Ti4SSe5Te2 (space group Pm) by PBE+D3(BJ) → formation energy per atom -0.93 eV atom⁻¹
Ba3ZrTi2O9 (space group P4/mmm), -1.5% biaxial strain in the (100) plane by SevenNet-0 (machine-learned potential) → energy relative to the unstrained structure 6.312 meV per atom, mean in-plane stress σ_∥ (positive = tensile) -4.974 GPa
Nb2AsP (space group Imm2), +0.75% uniaxial strain along [001] by PBE → energy relative to the unstrained structure 0.582 meV per atom, σ (uniaxial, tension positive) 1.282 GPa
RuWO5 (space group Amm2), -0.75% biaxial strain in the (100) plane by WC (remark: doubtful: it includes the strain energy of another functional's geometry) → energy relative to the unstrained structure 5.167 meV per atom
Cs2In2Br3F3 (space group R3m), +2.4% biaxial strain in the (0001) plane by LDA → average electron effective mass 0.65 m0
cubic perovskite SrNbO3 (space group Pm-3m) by PBEsol → density 5.872 g/cc, mean nearest-neighbor separation 2.173 Å, a 4.013 Å, mean Nb-site bond distance (CN = 6) 2.006 Å; vs measured: a = 4.02 Å (cubic perovskite)
CoNi3Si4 (space group R3), +2% biaxial strain in the (0001) plane by MACE-MPA-0 (machine-learned potential) → energy relative to the unstrained structure 7.974 meV per atom, mean in-plane stress σ_∥ (positive = tensile) 5.559 GPa
Mo2SSe3 (space group P-3m1), +1.5% biaxial strain in the (0001) plane by PBE+D3(BJ) → volume 19.6 Å³/atom
cubic perovskite SrTiO3, at 2 GPa by WC → volume 11.7 Å³/atom; vs measured: SrTiO3 (Pm-3m) at ambient pressure: volume = 11.85 Å³/atom (diffraction)
MgMnZnN3 (space group Cc), spins alternating (001) planes by optB88-vdW → magnetic moment per atom 0.00 μB/atom
Hg2TeS (space group Fmmm), at 4 GPa by PBE → electronic DOS in a window of about ±0.2 eV centered on the Fermi energy 0.458 states/eV per atom
Ru4Pt (space group P-3m1) by LAK → electronic DOS in a window of about ±0.2 eV centered on the Fermi energy 0.943 states/eV per atom
LiAlTi2O6 (space group P4/mmm) by PBE → theoretical smallest direct gap 0.942 eV
Ti6AlSiC4 (space group P-6m2) by rev-vdW-DF2 (remark: doubtful: the average over energy may be far from the value at the Fermi level itself, and can even change the other way) → electronic DOS in a window of about ±0.4 eV centered on the Fermi energy 0.325 states/eV per atom
wurtzite ZnO (space group P63mc), +3% uniaxial strain along [0001] by LDA → energy relative to the unstrained structure 4.819 meV per atom, σ (uniaxial, tension positive) 4.803 GPa
InHF2 (space group P4/mmm) by r2SCAN → theoretical band gap 1.74 eV
HfCo6Zn5Ga (space group P-6m2) by PBE → volume 13.4 Å³/atom
AuGaOS (space group P3m1), on the lattice of AgGaOS by PBEsol → theoretical band gap 0.00 eV
B8 BaO, -0.5% biaxial strain in the (0001) plane by rigid-ion Morse (force field) → volume 20.7 Å³/atom
KEu2GaP2 (space group Ibam) by PBE+U → magnetic moment per atom 2.33 μB/atom
Sc2O3 (space group C2/m) by PBE → volume 13.3 Å³/atom; vs measured: Sc2O3 (Ia-3): volume = 11.92 Å³/atom (diffraction)
HfNbC2 (space group P4/mmm), +3% biaxial strain in the (001) plane by PET-OMat-S (machine-learned potential) → volume 12.5 Å³/atom
Ni2AlAs (space group Pmn21) by PBE → volume 13.6 Å³/atom
InAlPSb (space group P3m1), on the lattice of InAlAsSb by MACE-MPA-0 (machine-learned potential) → minimum optical phonon frequency ω_min at the Γ point (imaginary modes negative) 56.49 cm^-1
Ba3Zr2TiO9 (space group P4/mmm) by MACE-MPA-0 (machine-learned potential) → volume 14.7 Å³/atom
Mg2ScTaO6 (space group P4/mmm) by PBEsol → minimum optical phonon frequency ω_min at the Γ point (imaginary modes negative) -258.4 cm^-1
GeSi3C3Sn (space group P3m1), +1.5% biaxial strain in the (0001) plane by PET-OMAD-S (machine-learned potential) → energy relative to the unstrained structure 4.862 meV per atom, mean in-plane stress σ_∥ (positive = tensile) 3.803 GPa
hcp Cu (space group P63/mmc), -2% biaxial strain in the (0001) plane by LDA → volume 10.7 Å³/atom; vs measured: unstrained Cu (Fm-3m): volume = 11.60 Å³/atom (diffraction)
GaAlAsSb (space group Pmm2), on the lattice of GaAlPSb by HSE06 → theoretical band gap 0.97 eV
GeSn3S5Se3 (space group Pm) by PBE+D3(BJ) → density 5.024 g/cc, mean nearest-neighbor separation 2.561 Å, a 6.355 Å, lattice constant b 3.677 Å, lattice parameter c 11.68 Å, lattice angle β of the conventional cell 90.21 degrees
Mn2As (space group P4/nmm), spins ferromagnetic by PBEsol → volume 13.2 Å³/atom; vs measured: Mn2As (P4/nmm): volume = 14.86 Å³/atom (diffraction)
MoGeSi (space group Cmcm), +2% biaxial strain in the (010) plane, other dimensions held by PBE → theoretical band gap 0.00 eV